DFT results

When KIr3Te8 (potassium iridium telluride) (P-1) is calculated with r2SCAN, the magnetic moment is 0.00 μB per atom.
We ran r2SCAN on the Cu-Ga-Al compound Cu2GaAl3 (P-4m2) and found that its bulk modulus B is 105 GPa.
We ran HSE06 with independent particles, at long wavelengths on BeZn3Al4Sb4Te4 (Pm) (wavelength: 248) and found that its static refractive index (HSE06, independent-particle approximation) is 2.86 and its static birefringence Δn (HSE06, IPA) is 0.021.
We ran r²SCAN+D4 on PtTe (R-3m) and found that its G is 28 GPa and its modulus of elasticity is 73 GPa.
When Co2Cr3NSi (Fd-3m) is calculated with r2SCAN (remark: the magnetic order is undecided), the magnetic moment is 0.00 μB per atom.
We ran HSE06 on O8Ra2Si2Ti (P4bm) and found that its calculated band-gap energy is 5.73 eV.
We ran HSE06 with independent particles on BCoO3 (R-3c) (wavelength: 193) and found that its α at 193 nm based on the HSE06 electronic structure is 80.58 per μm, its ε∞ (HSE06-IPA) is 4.53 and its Abbe value based on the HSE06 electronic structure is 21.6.
When Be2SeTe (I-42d) is calculated with r2SCAN, the crystallographic density Dx is 4.71 g/cm³, the energy relative to competing phases is 28 meV per atom and the cohesive energy (E_coh) is 3.77 eV per atom.
When V2MoH (I-4m2) is calculated with r2SCAN, the electron-phonon resistivity at 300 K is 14.7 μΩ-cm.
When Mg13S6Se7 (R-3m) is calculated with r2SCAN, the volume is 19.1 Å³/atom.
We ran r²SCAN+rVV10 on InAsS (Pnma) and found that its bulk modulus B is 34 GPa.
When chalcopyrite AlGaN2 is calculated with r²SCAN+rVV10, the calculated band-gap energy is 3.43 eV.
We ran r²SCAN+U on Tl2Ni2O7 (Fd-3m) and found that its bulk modulus B is 206 GPa.
We ran HSE06 on TiO2 (titanium oxide) (P321) and found that its magnetic moment is 0.00 μB per atom.
We ran r²SCAN+rVV10 on Sc3OsC4 (Immm) and found that its magnetic moment is 0.00 μB per atom.
When BaSe2 (barium selenide) (C2/c) is calculated with HSE06, the calculated minimum direct band gap is 1.72 eV.
When Sn2WS2 (tin tungsten sulfide) (P-6m2) is calculated with r2SCAN, the spin polarization of the current (negative for minority spin) is 0.00 %, the lowest intraband plasma frequency over all polarization directions is 1.37 eV, the free-carrier plasma frequency along the direction where it is highest is 8.13 eV, the resistivity × mean free path (ρλ) is 14.5 10⁻¹⁶ Ω m², the ρ × λ (best axis) is 10.0 10⁻¹⁶ Ω m² and the resistivity × electron MFP, worst axis is 163.5 10⁻¹⁶ Ω m².
When the Sc-Hf-Os-Ir compound Sc3Hf3Os4Ir2 (P4/mmm) is calculated with r2SCAN, the crystallographic density Dx is 14.95 g/cm³, the energy relative to competing phases is 2 meV per atom, the cohesive energy (E_coh) is 7.35 eV per atom and the density of states at the Fermi level is 0.19 per eV per atom.
We ran r²SCAN+rVV10 on Al2C5SiZr3 (P63mc) and found that its spectral bandwidth of optical hyperbolicity is 0.68 eV, its chroma C* is 5, its CIE 1976 lightness (L*) is 62, its a* is 3, its CIELAB b* is 4 and its plasma energy (minimum over polarisation directions) is 1.08 eV.
When Cu2AuTaTe4 (copper gold tantalum telluride) (P-3m1) is calculated with r²SCAN+rVV10, the bulk modulus B is 73 GPa.
When Ag3Zn5Al3 (P3m1) is calculated with r2SCAN, the volume is 15.5 Å³/atom.
We ran r2SCAN on CuRe2O6 (copper rhenium oxide) (Immm) and found that its polarised reflectance contrast ΔR at 633 nm is 21 points, its average interband ε2 from 800 to 2500 nm is 18.9, its average C_abs/V of a small sphere in water (λ = 700–1350 nm) is 11.0 μm² per μm³ and its average C_abs/V of a small sphere in water (λ = 400–700 nm) is 43.3 μm² per μm³.
When CdGeRb2Te4 (Fddd) (temperature: 300) is calculated with Boltzmann equation in r²SCAN+rVV10, the direction-averaged lattice thermal conductivity κL at room temperature from dispersion-corrected r2SCAN is 0.36 W/m·K, the lattice thermal conductivity along the least conductive direction at room temperature (BTE, r2SCAN) is 0.26 W/m·K, the max-to-min anisotropy ratio of the phonon thermal conductivity at room temperature from r²SCAN BTE calculations is 1.89, the average frequency-normalised phonon linewidth at room temperature (Boltzmann transport, r2SCAN) is 5.43 % and the fraction of the phonon thermal conductivity carried by interband tunneling at room temperature (r2SCAN BTE) is 29.20 %.
When KO8SbW2 (P-1) is calculated with r2SCAN, the ΔHf is -2.14 eV per atom.
When TlTmS2 (thallium thulium sulfide) (R-3m) is calculated with PBEsol, with HSE06's band energies, the weighted hole mobility μ(m*_DOS/me)^(3/2) is 20 cm² V⁻¹ s⁻¹ and the μp in the basal plane of a uniaxial (tetragonal, trigonal or hexagonal) crystal is 61 cm² V⁻¹ s⁻¹.
We ran DD-r²SCANH on Ca3Ti2O7 (calcium titanium oxide) (Cmc21) and found that its DD-r²SCANH direct–fundamental gap difference Eg,dir − Eg is 0.05 eV.
We ran PBEsol on CoBeB (cobalt beryllium boride) (Cmcm) and found that its G is 129 GPa and its modulus of elasticity is 326 GPa.
We ran r²SCAN+U on Mg2VO3 (C2/m) and found that its largest atom-resolved magnetic moment is 2.19 Bohr magnetons, its Js is 0.00 T and its ferromagnetic stabilization energy relative to the lowest competing magnetic order is -202 meV per magnetic atom.
We ran r2SCAN on the (40-1) surface plane of Cu2HfSe3 (copper hafnium selenide) (C2/m) and found that its E_surf is 0.29 J m-2.
We ran HSE06+D3 on β-GaS (P63/mmc) and found that its calculated band-gap energy is 2.18 eV. Experimentally, it has a band gap of 2.55 eV (derivative of transmittance and reflectance spectra).
We ran r2SCAN on CdGe3In6Mg2P12 (I-42m) and found that its volume is 23.9 Å³/atom.
When CHfMg2N4 (P-3m1) is calculated with r2SCAN, the high-frequency dielectric constant is 5.21, the min ω_opt(Γ) is 102 1/cm and the highest Γ-point phonon frequency including LO–TO splitting is 2293 1/cm.